First-principles data

Compound; Space group; System; Theory; Calculated electronic band gap [eV]; observed
CsI3; Pnma, no. 62; -; HSE06@PBE; 2.70; band gap 1.79 eV (single crystal)
AgFeAs; P4/nmm, no. 129; -; LDA; 0.00; -
wurtzite CdSe; P63mc; (10-10) surface, 3.7 Å film; GLLB-SC; 3.10; bulk CdSe (hexagonal, P63mc): band gap 1.8 eV
cristobalite-type GeO2 (001) surface; P41212, no. 92; thickness t = 7.3 Å; PBE; 2.12; bulk GeO2 (rutile, P42/mnm): band gap 4.68 eV (10 K, optical absorption)
epsilon-Ti2N (100) surface; P42/mnm, no. 136; thickness t = 19.8 Å; PBE+rVV10L; 0.00; -
InTe; P63/mmc, no. 194; -; PBE+D3(BJ); 0.25; InTe (P63/mmc): band gap 2.1 eV (film, 1 layer, scanning tunnelling spectroscopy)
K3SbS4; I-43m; (001) surface, 11.5 Å film; PW91; 2.22; -
GaSb; -; (110) film, ca. 11 Å thick, outermost antimony exchanged for arsenic; PBE0@PBE; 1.51; -